When Sb<sub>Se</sub> (next to 2 Hf and 1 Zr) in Hf<sub>2</sub>ZrSe<sub>4</sub>Te<sub>2</sub> (C2/m) (12.5% Sb-doped) is calculated with DFT (LDA), the electronic DOS in a window of about ±0.4 eV centered on the Fermi energy is 0.322 states/eV per atom. We ran PBE0@PBE on the (11-20) GaAl<sub>3</sub>O<sub>6</sub> surface (R-3) (4.8 Å slab) and found that its calculated electronic band gap is 5.43 eV. Measurements on GaAl3O6 (alloy, R-3c) find a band gap of 7.88 eV (film, XPS energy-loss onset). When the (001) NaCl-type LuN surface (11.9 Å slab) is calculated with DFT-PBE, the E<sub>vac</sub> − E<sub>F</sub> is 3.11 eV. When Zr2S3Te (P3m1) is calculated with r²SCAN+D3(BJ)-ATM+SOC, the electronic DOS in a window of about ±0.4 eV centered on the Fermi energy is 0.422 states/eV per atom. We ran LAK on neutral Ge<sub>i</sub> in Si<sub>4</sub>GeC<sub>3</sub> (P-43m) (calculated in a cell of 32 atoms) and found that its electronic DOS in a window of about ±0.4 eV centered on the Fermi energy is 0.065 states/eV per atom. We ran DFT-PBEsol on the (11-20) surface of MnNiSeTe (P3m1) (5.8 Å film) (remark: doubtful: it includes the strain energy of another functional's geometry) and found that its surface energy γ is 0.46 J m⁻². We ran PBE+D3(BJ) on P<sub>S</sub> (site 5 of 5) in Hf<sub>3</sub>S<sub>5</sub>Se (P3m1) (1 of 20 replaced) and found that its ΔE<sub>sub</sub> is 2.75 eV. We ran DFT-PBEsol on Ti2TaNi3Ge3 (Amm2) and found that its D<sub>calc</sub> is 9.076 g/cc, its nearest-neighbor distance averaged over all atoms is 2.446 Å, its a is 3.679 Å, its b-axis length is 10.73 Å, its lattice constant c is 6.214 Å and its mean separation ⟨d⟩ between nickel and its 4 closest neighbors is 2.388 Å.